tetragonal GeO (P4/nmm); r2SCAN+rVV10 (remark: without LO-TO splitting); highest Γ-point phonon frequency: 517 1/cm
tetragonal CdCu$_{2}$Se$_{4}$Si (I-4); PET-MAD-S 1.6 (machine-learned potential) (remark: without LO-TO splitting); highest Γ-point phonon frequency: 371 1/cm
SnGeO2 (P4/nmm); rev-vdW-DF2 (remark: without LO-TO splitting); highest Γ-point phonon frequency: 523 1/cm
CuAu-ordered AlGaN2 (P-4m2), -1% biaxial strain in the (001) plane; PET-MAD-S 1.6+D3(BJ) (machine-learned potential) (remark: without LO-TO splitting); highest Γ-point phonon frequency: 717 1/cm
rhombohedral Al$_{2}$GaO$_{6}$Sc (R3); DFT (PBE) (remark: without LO-TO splitting); highest Γ-point phonon frequency: 669 1/cm
Mg10LiPb (P-62m); PET-OMat-S (machine-learned potential) (remark: without LO-TO splitting); highest Γ-point phonon frequency: 263 1/cm
trigonal CdSeTeZn (P3m1); Stillinger-Weber (force field) (remark: without LO-TO splitting); highest Γ-point phonon frequency: 298 1/cm
MgNb2O6 (P21/c); SevenNet-0+D3(BJ) (machine-learned potential) (remark: without LO-TO splitting); highest Γ-point phonon frequency: 848 1/cm; vs observed: MgNb2O6 (Pbcn): highest zone-centre phonon 906.8 cm⁻¹ (powder, doped, Raman)
AlN (P63/mmc); rev-vdW-DF2 (remark: without LO-TO splitting); highest Γ-point phonon frequency: 864 1/cm; vs observed: AlN (F-43m): highest zone-centre phonon 646 cm⁻¹ (film, infrared spectroscopic ellipsometry)
orthorhombic AuNa$_{2}$P (Cmcm), +1% uniaxial strain along [001]; DFT (PBE) (remark: without LO-TO splitting); highest Γ-point phonon frequency: 331 1/cm
monoclinic CdMnS$_{2}$ (Cm); DFT (PBEsol) (remark: without LO-TO splitting); highest Γ-point phonon frequency: 309 1/cm
CuPt-ordered GaP$_{0.5}$As$_{0.5}$; GFN1-xTB (tight binding) (remark: without LO-TO splitting); highest Γ-point phonon frequency: 304 1/cm